Simulation summary

formula	symmetry	system	functional	remark	formation energy from the elements [eV/atom]	experimental value
ordered InP0.5As0.5	No. 8	-	PET-MAD-S 1.6 (machine-learned potential)	-	-0.38	-
Ba2TiMnO6	No. 225	-	GGA-PBEsol	not the ground state	-2.80	-
V3Mn3Sn2	P-6m2	-	PET-OMat-S (machine-learned potential)	-	-0.01	-
Li2BaSi4	No. 46	-	PET-OMat-S (machine-learned potential)	-	-0.19	-
ordered CuS0.5Se0.5	No. 99	-	MACE-MPA-0 (machine-learned potential)	doubtful: it includes the strain energy of another functional's geometry	-0.06	-
BiRuO3	P4mm	-	GGA-PBE	doubtful: it includes the strain energy of another functional's geometry	-0.76	-
InBAlAs3	Cm	-	r²SCAN	-	-0.21	-
MnHfO2Br2	No. 35	-	vdW-DF-cx	-	-2.23	-
Sc2SeTe2	No. 166	-	vdW-DF-cx	-	-1.43	-
copper dichloride (CuCl2)	No. 225	-	r²SCAN+D3(BJ)	-	-0.23	CuCl2 (C2/m): formation enthalpy = -218 kJ/mol (298 K)
potassium metaniobate (KNbO3)	No. 38	input structure: Amm2 (No. 38)	GGA-PBEsol	-	-2.62	formation enthalpy = -1336 kJ/mol (orthorhombic perovskite, powder, 298 K, oxide melt solution calorimetry with thermochemical cycle)
Mg3B5C	Amm2	-	SevenNet-0 (machine-learned potential)	-	-0.16	-
zinc metasilicate (ZnSiO3)	No. 155	-	r²SCAN	-	-2.29	ZnSiO3 (orthorhombic, Pbca): formation enthalpy = -1232 kJ/mol, or -2.554 eV/atom
Al6C5	No. 12	-	GGA-PBEsol	-	0.27	-
Sn3SiC4	P-43m	-	GGA-PBE	-	0.56	-
ordered Sc0.6In0.4N	No. 139	-	PW91	-	-1.25	-
BaPbAsI	No. 25	-	GGA-PBEsol	-	-0.67	-
CeCo2GeSi	No. 107	-	SCAN	doubtful: it includes the strain energy of another functional's geometry	-0.65	-
HfNb3N4	No. 12	-	GGA-PBE	-	-1.28	-
Au2ZnSnS4	I-42m	-	GGA-PBEsol	-	-0.25	-
Cu2FI	P3m1	-	GGA-PBEsol	-	-0.44	-
W2Se3Te	P-6m2	P3m1 order with 9% unlike pairs	PBE+D3(BJ)	-	-0.41	-
Ni4InGe	No. 187	-	revTPSS	doubtful: it includes the strain energy of another functional's geometry	-0.16	-
Pd2InBi	Pmn21	-	MS2	doubtful: it includes the strain energy of another functional's geometry	-0.42	-
Mn2SbCl	P3m1	-	MACE-MPA-0 (machine-learned potential)	doubtful: it relaxed to a cell whose proportions differ from the given one's by over 8%	-0.02	-
sodium lanthanum titanate (NaLaTi2O6)	No. 123	-	vdW-DF-C09	-	-3.37	-
stannite-type copper manganese tin selenide	-	-	MACE-MPA-0 (machine-learned potential)	-	-0.35	-
scandium orthoniobate (ScNbO4)	No. 4	-	GGA-PBEsol	-	-3.14	-
SiGe5P8	Pm	-	PET-MAD-S 1.6 (machine-learned potential)	-	0.20	-
Ge2CO6	No. 21	-	GGA-PBEsol	-	-1.34	-
InGaO3	No. 194	-	LDA	-	-2.03	-
SrPbZrRuO6	No. 47	-	SevenNet-0 (machine-learned potential)	-	-2.08	-